Simulation summary

trigonal Be1 F7 Si1 Tl1 (P3m1) by r2SCAN0 => net magnetic moment μ 0.00 μB per atom
cubic Fe3 Sn1 (Fm-3m) by DFT-PBE => net magnetic moment μ 1.62 μB per atom [lab value: Fe3 Sn1 (P63/mmc): saturation moment per atom 1.7 μB (single crystal, 2 K, SQUID magnetometry)]